Computed values

Pt3Ni5Ge3Si5 (#8), Ru on the Ni site (Ru_Ni) (next to 3 Ge, 3 Ni, 1 Pt and 3 Si), substitution level 1/10 | r²SCAN+rVV10 (remark: doubtful: it includes the strain energy of another functional's geometry) | ΔE_sub -0.32 eV
Fe2IrAl3 (P4/mmm), (110) surface, 6.2 Å film | DFT-r2SCAN | total magnetic moment per atom 0.86 Bohr magnetons per atom
FePdNi3 (#2) | DFT-r2SCAN | cell volume per atom 11.8 Å³/atom
RuCo2Cu (I-4m2), neutral Cu vacancy, 36-atom cell | r²SCAN+rVV10 | near-Fermi-level density of states (DOS, window half-width ≈ 0.4 eV) 0.599 states/eV per atom | spin polarization near EF -30.80 % | M_tot per cell 50.59 μ_B | largest on-site spin moment 2.106 μ_B
VCrMnGe (F-43m), (110) surface, 4.1 Å film | DFT-PBEsol (remark: doubtful) | workfunction 4.55 eV
La2SnO5 (Pbam), (010) surface, 9.7 Å film | SevenNet-0 (machine-learned potential) | surface energy σ 1.00 J m⁻²
CsCuBr3 (cesium copper tribromide) (#139), (100) surface, slab thickness = 14.6 Å | DFT-HSE06 | calculated bandgap 0.67 eV [observed: bulk CsCuBr3 (orthorhombic, face-sharing octahedral dimers, C2221): band gap 1.8 eV (powder, 300 K, diffuse reflectance UV-Vis)]
(100)-oriented SrLa4Te5 surface (#139), slab thickness = 4.5 Å | AM05 (remark: doubtful: it includes the strain energy of another functional's geometry) | surface energy σ 0.72 J m⁻²
Co3Ni3Cu4 (P3m1) | DFT-r2SCAN (remark: doubtful) | spin polarization near EF -54.94 %
(0001)-oriented Ta5Mo2 surface (#166), slab thickness = 13.0 Å | DFT-r2SCAN | near-Fermi-level density of states (DOS, window half-width ≈ 0.2 eV) 1.135 states/eV per atom
HfPtSi (#62) | PET-OMAD-S (machine-learned potential) | cell volume per atom 15.8 Å³/atom [observed: volume 15.91 Å³/atom (diffraction)]
ZrRhNiIn (F-43m), neutral Rh vacancy, 32-atom cell, from the pure elements | DFT-HSE06 (remark: doubtful: it includes the strain energy of another functional's geometry) | ΔEf 1.60 eV
GeSi3C3Sn (#6), Sb on the Sn site (Sb_Sn), substitution level 1/4 | PET-OMat-S (machine-learned potential) | ΔE_sub 1.29 eV
(101)-oriented Sc4ZrNi5 surface (#123), slab thickness = 6.1 Å | DFT-PBEsol | surface energy σ 1.95 J m⁻²
CsH2N (#1) | DFT-PBEsol | unit-cell parameter a 4.180 Å | unit-cell edge length b 4.491 Å | c 4.519 Å
(10-10)-oriented ScHfP2 surface (#166), slab thickness = 10.6 Å | r²SCAN+SOC | near-Fermi-level density of states (DOS, window half-width ≈ 0.2 eV) 0.461 states/eV per atom